First-principles data

| compound | space group | system | theory | refractive index at 589 nm with excitons | lab value |
|---|---|---|---|---|---|
| MgAl2O4 spinel | Fd-3m | under uniaxial strain of +0.8% in the [110] direction | HSE06+BSE | 1.777 | unstrained MgAl2O4 (Fd-3m): refractive index = 1.72 (mean index) |
| Ca2SnO4 | Pbam | - | G0W0+BSE | 1.980 | - |
| BeZnSe2 | P-4m2 | - | HSE06+BSE | 2.733 | - |
| hexagonal BaBr2 | - | - | G0W0+BSE | 1.967 | BaBr2 (orthorhombic, Pnma): refractive index = 1.75 (at 589 nm) |
| ZrGeO4 | Cmmm | under uniaxial strain of -2.25% in the [100] direction | HSE06+BSE | 2.136 | - |
| LaBiAl2O6 | Imm2 | uniaxial [100] strain of +3%, laterally clamped | HSE06+BSE | 2.327 | - |
| MgGeN2 | I-42d | at p = 6 GPa | HSE06+BSE | 2.282 | - |
| Sr2ZnO2Br2 | C2/m | (100)-plane biaxial strain: +1%, cell clamped out of plane | HSE06+BSE | 2.048 | - |
| YLuAl2O6 | R-3 | - | HSE06+BSE | 1.919 | - |
| ordered Sn0.5Ge0.5O2 | I-4m2 | ε_biax = -2.4% in the (001) plane | G0W0+BSE | 1.919 | - |
| RbCdCl3 | P63/mmc | - | HSE06+BSE | 1.837 | RbCdCl3 (Pnma): refractive index = 1.694 (powder, at 589 nm, least principal value, grain immersion in white light) |
| wurtzite BP | - | - | G0W0+BSE | 3.093 | BP (F-43m): refractive index = 3.32 (at 488 nm, 298 K, Brewster angle) |
| BaSr3O4 | Pm-3m | at 4 GPa | HSE06+BSE | 2.020 | - |
| ordered Ga0.2Al0.8N | I4/m | - | G0W0+BSE | 2.329 | - |
| LaOI | P4/nmm | - | HSE06+BSE | 2.279 | - |
| α-PbO2-type GeO2 | - | - | HSE06+BSE | 2.005 | GeO2 (amorphous): refractive index = 1.608 (at 589 nm, 293 K) |
| AlN | F-43m | - | G0W0+BSE | 2.071 | AlN (wurtzite, P63mc): refractive index = 2.15 (300 K, infrared) |
| two-layer pseudowollastonite (CaSiO3) | - | ε_biax = -1% in the (001) plane | G0W0+BSE | 1.692 | unstrained CaSiO3 (pseudowollastonite, C2/c): refractive index = 1.611 (at 589 nm) |
| Ga2AlBN4 | P-42m | - | HSE06+BSE | 2.401 | - |
| GaS | R-3m | under uniaxial strain of -3% in the [11-20] direction | HSE06+BSE | 2.773 | unstrained GaS (P63/mmc): refractive index = 2.715 (at 633 nm) |
| NaBiHf2O6 | R3 | under uniaxial strain of +2% in the [11-20] direction | HSE06+BSE | 2.334 | - |
| BaZrO3 | I4/mcm | -3% biaxial strain in the (001) plane | HSE06+BSE | 2.237 | - |
| RbNaZnS2 | C2/c | - | HSE06+BSE | 2.263 | - |
| monoclinic AlGaO3 | C2/m | - | HSE06+BSE | 1.832 | - |
| Li2YAlSeS3 | Pm | - | G0W0+BSE | 2.641 | - |
| SrCa2O3 | P-3m1 | at p = 6 GPa | HSE06+BSE | 2.029 | - |
| monoclinic H2CdO2 | - | - | G0W0+BSE | 1.907 | H2CdO2 (P-3m1): refractive index = 1.7 (at 589 nm, along c) |
| TlInCd2F4Cl2 | I4mm | - | G0W0+BSE | 1.879 | - |
| ScInAl2O6 | P-3m1 | at p = 12 GPa | HSE06+BSE | 1.974 | - |
| AlBN2 | P-4m2 | ε_biax = +2% in the (001) plane | HSE06+BSE | 2.142 | - |
| In2Si2O7 | C2/m | under uniaxial strain of +1% in the [001] direction | HSE06+BSE | 1.887 | - |
| Ba2SrH3O3Br3 | R3 | under uniaxial strain of -1% in the [11-20] direction | HSE06+BSE | 1.918 | - |